With r2SCAN+rVV10, we obtain for orthorhombic Cs₃O₄Sb [No. 62] a theoretical band gap of 3.55 eV.
With r2SCANh, we obtain for orthorhombic ordered Ge₀.₅Si₀.₅Sb₀.₅P₁.₅ [No. 62] a theoretical band gap of 2.03 eV.
Calculations on orthorhombic K₂NiP₂ [No. 63] with r2SCAN+rVV10 yield a theoretical band gap of 0.67 eV.
Calculations on orthorhombic BrISeZn₂ [No. 44] with HSE06+D3 yield a theoretical band gap of 2.92 eV.
Calculations on rhombohedral C₃Ta₄Ti [No. 166] with r2SCAN meta-GGA yield a theoretical band gap of 0.00 eV.
With DD-r2SCANH, we obtain for LiVO3 [R3c] a theoretical band gap of 4.20 eV. Experiment gives LiVO3 (C2/c) a band gap of 3.1 eV (powder, 295 K, diffuse reflectance).
Calculations on tetragonal lithium aluminum telluride [No. 122] with HSE06 hybrid DFT yield a theoretical band gap of 3.12 eV.
With r2SCAN meta-GGA, we obtain for baddeleyite-type tantalum oxynitride a theoretical band gap of 2.35 eV. Experiment gives TaON (P21/c) a band gap of 2.5 eV.
Calculations on antifluorite lithium telluride with HSE06 hybrid DFT yield a theoretical band gap of 3.20 eV.
With HSE06 hybrid DFT, we obtain for t-barium tetrafluorostannate a theoretical band gap of 4.54 eV.
With HSE06 hybrid DFT, we obtain for hexagonal cadmium hydroxychloride [No. 186] a theoretical band gap of 4.05 eV.
With r2SCAN+D4, we obtain for orthorhombic antimony(III) oxyfluoride [No. 40] a theoretical band gap of 4.01 eV.
Calculations on rhombohedral sodium nitride [No. 166] with r2SCAN meta-GGA yield a theoretical band gap of 0.00 eV.
Calculations on Ba3CaTi4O12 [P4mm] with r2SCAN meta-GGA yield a theoretical band gap of 2.16 eV.
Calculations on rhombohedral lead tellurite [No. 161] with HSE06 hybrid DFT yield a theoretical band gap of 2.85 eV.
With HSE06 hybrid DFT, we obtain for rhombohedral Ba₂PdTe [No. 166] a theoretical band gap of 1.10 eV.
Calculations on tetragonal thorium oxytelluride [No. 129] with HSE06 hybrid DFT yield a theoretical band gap of 0.89 eV. Experiment gives it an optical gap of 1.45 eV (at an unstated temperature, by optical absorption, on a single crystal).
Calculations on rhombohedral KPd₂Se₃ [No. 166] with optB86b-vdW yield a theoretical band gap of 0.55 eV.
With r2SCAN+rVV10, we obtain for cubic Hg₄Li₃ [No. 220] a theoretical band gap of 0.00 eV.
Calculations on hexagonal CaCu₄Ni [No. 187] with DFT (PBEsol) yield a theoretical band gap of 0.00 eV.
With r2SCAN meta-GGA, we obtain for fluorite-type manganese(II) fluoride a theoretical band gap of 3.46 eV. Experimentally, MnF2 (rutile, P42/mnm) has a band gap of 9.0 eV.
Calculations on monoclinic lithium tetrachlorogallate [No. 14] with HSE06 hybrid DFT yield a theoretical band gap of 6.00 eV.
Calculations on chalcopyrite lithium gallium telluride [No. 122] with an optimally tuned hybrid with spin-orbit coupling yield a theoretical band gap of 2.70 eV. In the lab, it shows a band gap of 2.31 eV (chalcopyrite).
With r2SCAN+rVV10, we obtain for trigonal Br₃I₄SeTa₃ [No. 156] a theoretical band gap of 0.94 eV.